## monoclinic YBiHf$_2$O$_7$ (Cc)
r2SCAN results
net moment: 0.0 μB per atom

## tetragonal Ti$_2$CuAl$_5$ (P4/mmm)
PBEsol results
net moment: 0.0 μB per atom

## orthorhombic RaTl (Cmcm)
r2SCAN results
net moment: 0.0 μB per atom

## cubic PbS$_2$ (Pa-3)
r2SCAN+rVV10 results
net moment: 0.0 μB per atom

## Co2NbSb (Fm-3m)
r2SCAN results
net moment: 0.0 μB per atom

## Zn4InPTe4 (R3m)
HSE06+D3 results
net moment: 0.0 μB per atom

## MoZn3 (Pm-3m)
PBEsol results
net moment: 0.0 μB per atom

## tetragonal ordered Na$_{0.5}$Li$_{0.5}$CuH$_2$ (I-42m)
HSE06 results
net moment: 0.0 μB per atom

## RbTeO3 (Fm-3m)
r2SCAN results
net moment: 0.0 μB per atom

## 2H-CuScO$_2$ (P6$_3$/mmc)
r2SCAN+U results
net moment: 0.0 μB per atom

## rhombohedral ZnAlPSe (R3m)
r2SCAN+rVV10 results
net moment: 0.0 μB per atom

## rhombohedral TmLuO$_3$ (R-3)
HSE06+D3 results
remark: 4f moments left out
net moment: 0.0 μB per atom

## CrB-type MnB
r2SCAN results
net moment: 1.0 μB per atom
experiment: saturation moment per atom = 0.77 μB (10 K, vibrating-sample magnetometry)

## orthorhombic LiCoB$_4$ (Pbam)
r2SCAN results
remark: the magnetic order is undecided
net moment: 0.0 μB per atom

## trigonal BiCdI$_2$ (P-3m1)
r2SCAN+rVV10 results
net moment: 0.0 μB per atom

## rhombohedral As$_2$O$_3$ (R3c)
r2SCAN results
net moment: 0.0 μB per atom

## TlHg3Cd3GeSb3Se12 (R3)
r2SCAN+rVV10 results
net moment: 0.0 μB per atom

## NiCu5Be2 (P4/mmm)
r2SCAN results
remark: the magnetic order is undecided
net moment: 0.0 μB per atom

## orthorhombic CaO (Cmmm)
HSE06 results
net moment: 0.0 μB per atom

## HgGa2SiAs4 (I-42m)
HSE06 results
net moment: 0.0 μB per atom

## orthorhombic Th$_3$SnO$_8$ (Pca2$_1$)
HSE06 results
net moment: 0.0 μB per atom

## Cs3Bi2V3O12 (P63)
r2SCAN results
net moment: 0.0 μB per atom

## CsSnBi (Cmc21)
r2SCAN results
net moment: 0.0 μB per atom

## CdTiN2 (Pna21)
r2SCAN results
net moment: 0.0 μB per atom